Computed values

We ran PBEsol on the platinum palladium silicide PtPdSi2 [Pmn21, #31] (uniaxial strain ε = +3% along [010]) and found that its volume is 15 Å³/atom. When the barium calcium tin oxide BaCaSn2O6 [P4/mmm, #123] is calculated with PBEsol (remark: doubtful), the directionally averaged hole effective mass (harmonic mean) is 1.038 m0. When beta-silicon nitride [P63/m, #176] is calculated with non-SCC DFTB (tight binding), the volume is 10 Å³/atom. Experiment gives it a volume of 10.42 Å³/atom (diffraction). When In3GaSe2S2 [P3m1, #156] (ε_biax = +3% in the (0001) plane, all other strains zero) is calculated with LDA (remark: doubtful: the gap is so narrow that the bands may be inverted), the directionally averaged hole effective mass (harmonic mean) is 0.280 m0. We ran SevenNet-l3i5 (machine-learned potential) on the lithium copper aluminum oxide LiCu3Al4O8 [C2, #5] and found that its compression modulus is 89 GPa. We ran PET-OMAD-S (machine-learned potential) on disilicon dinitride oxide [Cmc21, #36] (pressurized to 5 GPa) and found that its volume is 11 Å³/atom. In the lab, Si2N2O (Cmc21) at ambient pressure shows a volume of 11.70 Å³/atom (diffraction). When NiSi2 [Fm-3m] is calculated with r2SCAN, the average DOS within approximately ±0.2 eV of the Fermi level is 0.279 states/eV per atom and the average electron speed at the Fermi level is 7.386 10⁵ m/s. When Cr3Mn3Bi2 intermetallic [P-6m2, #187] is calculated with PBE, the mass per unit volume is 9.732 g cm⁻³, the mean nearest-neighbour distance is 2.490 Å, the lattice constant a is 5.751 Å and the cell length c is 4.402 Å. We ran PET-OMat-S (machine-learned potential) on a 2D sheet of BiSbSe2Te (both in-plane lattice constants changed by -1%) (remark: without LO-TO splitting) and found that its top zone-centre optical mode is 184 cm^-1. We ran r2SCAN+D3(BJ) on SnSSe [Cm, #8] ((001) biaxial strain, ε = +1%) and found that its electron effective mass m* is 0.39 m0. When HfZr3Ru2N6 [P-3m1] is calculated with MACE-MPA-0 (machine-learned potential) (remark: without LO-TO splitting), the top zone-centre optical mode is 431 cm^-1. When the hafnium tungsten oxide HfWO4 [I-4m2, #119] is calculated with RPBE+U, the average DOS within approximately ±0.2 eV of the Fermi level is 0.428 states/eV per atom.